| formula | space group | system | method | result | experiment |
|---|---|---|---|---|---|
| CsAgSnCl6 | P312 | (11-20) surface, 13.6 Å film | HSEsol | computed minimum direct band gap 3.005 eV | - |
| CuAlSTe | Cc | - | GW (G0W0@r2SCAN) | computed minimum direct band gap 2.288 eV | - |
| Gd2S3-type Y₂O₃(001) slab | - | 6.4 Å slab | HSE06 | computed minimum direct band gap 5.013 eV | bulk Y2O3 (Ia-3): band gap = 5.6 eV (approximate) |
| Ga₃BN₃P | P3m1 | - | HISS | computed minimum direct band gap 1.974 eV | - |
| SnSi₂Ge₃(110) slab | Cmc2₁ | H-capped slab of thickness 7.9 Å | HSE06 | computed minimum direct band gap 2.190 eV | - |
| SiP | R3m | two-dimensional crystal, thickness of 4 layers | HSE12 | computed minimum direct band gap 2.836 eV | bulk SiP (Cmc21): band gap = 1.71 eV |
| YScN₂(110) slab | I4₁/amd | 6.6 Å slab | LDA | computed minimum direct band gap 1.189 eV | - |
| CaPS₃ | R-3 | two-dimensional crystal, thickness of 3 layers | HSE06+D3 | computed minimum direct band gap 3.966 eV | - |
| In2Ga3AsSb4 | Imm2 | - | HSE06 | computed minimum direct band gap 0.309 eV; directional harmonic mean hole mass ⟨1/mh*⟩⁻¹ 0.056 mₑ | - |
| SrTl₂O₂ | R-3m | two-dimensional crystal, thickness of 3 layers | LDA | computed minimum direct band gap 1.880 eV | - |
| Li₂O(001) slab | Pnma | 14.6 Å slab | HSE06 | computed minimum direct band gap 3.914 eV | - |
| In₃NP₂(110) slab | Cmc2₁ | 3.8 Å slab | N12 | computed minimum direct band gap 2.087 eV | - |